First-principles data

Mn2FeCo [P4mm] (-1.5% biaxial strain in the (110) plane) was studied in MEAM (force field), where its energy relative to the unstrained cell equals 5.298 meV/atom and its mean in-plane stress, positive in tension equals -4.929 GPa.
β-InSe was studied in optB86b-vdW, where its volume equals 30 Å³/atom.
Within HSE06@PBE, ordered Ge1.5Si1.5N4 [P-6] ((0001) biaxial strain, ε = +1.6%) is found to have a calculated smallest direct gap of 4.374 eV.
Within LDA, yttrium aluminum nitride (YAlN2) [R-3m] is found to have a hole mass (harmonic mean over directions) of 0.461 m_e, a shear modulus (Hill average) of 103.7 GPa, a Young's modulus (Hill average) of 266.1 GPa, an elastic constant C11 of 358.0 GPa and an elastic constant C12 of 140.7 GPa.
Within rigid-ion Morse (force field), ordered TiSi0.5Ge0.5O4 [Imm2] ((001) biaxial strain, ε = -1%) is found to have a volume of 10 Å³/atom.
Within PBEsol, ordered AlP0.5As0.5 [Cm] (uniaxially strained by -0.5% along [100]) is found to have a lattice constant a of 13.00 Å, a lattice constant b of 3.945 Å, a lattice constant c of 6.831 Å, a density of 3.078 g/cm³, a mean distance to the nearest neighbour of 2.388 Å and a shortest distance from Al to its first shell of neighbours of 2.367 Å.
strontium tin oxide (SrSn2O3) [P4/nmm] was studied in LDA (remark: without LO-TO splitting), where its highest zone-center phonon frequency equals 485 cm-1.
Al3BAs4 [P-43m] was studied in LDA, where its volume equals 20 Å³/atom.
ZrW2Mo intermetallic [P2/m] (at 10 GPa) was studied in WC, where its density of states within about 0.2 eV of the Fermi level equals 0.722 states/eV per atom and its mean Fermi velocity equals 5.319 10⁵ m/s.
ordered Na0.5Li0.5Br [P4/mmm] (with the lattice vectors of NaLiCl2) was studied in HSE06, where its calculated smallest direct gap equals 6.528 eV.
cubic GeTe [Fm-3m] was studied in r²SCAN, where its volume equals 26 Å³/atom. In the lab, it shows a volume of 26.81 Å³/atom (diffraction).
Within r²SCAN, ScLuO3 [R-3c] is found to have a volume of 13 Å³/atom.
copper oxide (CuO) [P6_3mc] was studied in SevenNet-l3i5 (machine-learned potential) (remark: doubtful: it relaxed to a cell whose proportions differ from the given one's by over 8%), where its volume equals 12 Å³/atom. Experiment gives CuO (C2/c) a volume of 10.13 Å³/atom (diffraction).
potassium lanthanum zirconium oxide (KLaZr2O6) [I-42m] ((001) biaxial strain, ε = +2.4%) was studied in r²SCAN, where its calculated smallest direct gap equals 3.952 eV.
RbCuTiN2 [P-4m2] was studied in HSE06, where its calculated band gap equals 1.9 eV.
Within PBEsol, ordered Zn0.5Cd0.5In2Se4 [C2] is found to have a formation energy of -0.5 eV/atom.
Within r2SCAN+D3(BJ)-ATM, ordered W0.25Mo0.75S1.25Se0.75 [Cm] ((100) biaxial strain, ε = +2.4%) is found to have a hole mass (harmonic mean over directions) of 0.646 m_e.
ruthenium cobalt nickel silicide (RuCo2NiSi8) [Cm] was studied in PET-OMat-S (machine-learned potential), where its volume equals 14 Å³/atom.
Within MACE-MPA-0 (machine-learned potential), lithium cadmium hydride (LiCdH2) [P4/mmm] (remark: without LO-TO splitting) is found to have a highest zone-center phonon frequency of 1065 cm-1.
Within PBE, ordered Zr0.5Ti0.5O2 [P2_1/m] (at 5 GPa) is found to have a lattice constant a of 5.277 Å, a lattice constant b of 3.381 Å, a lattice constant c of 7.414 Å, a density of 5.241 g/cm³, a mean distance to the nearest neighbour of 1.981 Å and a shortest distance from O to its first shell of neighbours of 1.946 Å. When Zr0.5Ti0.5O2 (orthorhombic, Pbcn) at ambient pressure is measured, the density is 5.15 g/cm³ (theoretical density from unit cell).
ordered Hf0.25Zr0.25Ti0.5O2 [Imm2] was studied in PBE, where its lattice constant a equals 6.744 Å, its lattice constant b equals 6.754 Å, its lattice constant c equals 6.222 Å, its density equals 5.782 g/cm³ and its mean distance to the nearest neighbour equals 1.984 Å.
2H-WSe2 was studied in HSE06, where its calculated smallest direct gap equals 1.952 eV. When it is measured, the smallest direct gap is 1.69 eV (0 K, reflectance of the A exciton).
orthorhombic perovskite BaTiO3 (uniaxially strained by +3% along [010]) was studied in PBE0, where its calculated smallest direct gap equals 5.043 eV. As measured, unstrained BaTiO3 (tetragonal, P4mm) has a smallest direct gap of 3.05 eV (single crystal, 298 K, from k^2 extrapolation, optical absorption edge).
Within GLLB-SC, ordered Mg0.25Cd0.5Zn0.25Te [Cm] ([100]–[010] shear strain: +4.5%) is found to have a calculated smallest direct gap of 1.930 eV.
Within PBEsol, copper chromium oxide (CuCrO2) [C2/m] is found to have a volume of 10 Å³/atom. In experiments on CuCrO2 (R-3m), the volume is 10.91 Å³/atom (diffraction).
AuAgAl [R3m] (+1.2% shear strain between [0001] and [11-20]) was studied in PET-OMat-S (machine-learned potential), where its energy relative to the unstrained cell equals 0.305 meV/atom and its shear stress equals 0.460 GPa.
Within PBEsol, MnP-type PdSi [Pnma] ((010) biaxial strain, ε = +4.5%) is found to have a longest distance from Pd to its first shell of neighbours of 2.988 Å and a strain normal to the (010) plane of -7.394 %.
TiO2 [P6222] (-1.5% biaxial strain in the (11-20) plane) was studied in revPBE, where its calculated smallest direct gap equals 3.636 eV. When unstrained TiO2 (anatase, I41/amd) is measured, the smallest direct gap is 3.5 eV.
titanium germanide (TiGe2) [I4/mmm] was studied in LDA, where its density of states within about 0.2 eV of the Fermi level equals 0.942 states/eV per atom and its mean Fermi velocity equals 4.125 10⁵ m/s.
sodium aluminum silicide (NaAlSi) [P4/nmm] was studied in PET-OMat-S (machine-learned potential), where its volume equals 21 Å³/atom. As measured, it has a volume of 21.03 Å³/atom (diffraction).
Hf3ZrN2 [Amm2] was studied in r²SCAN, where its volume equals 15 Å³/atom.
ordered CdSe0.5Te0.5 [R3m] was studied in PBE (remark: doubtful: it includes the strain energy of another functional's geometry), where its energy relative to the Cm structure equals -0.16 meV/atom.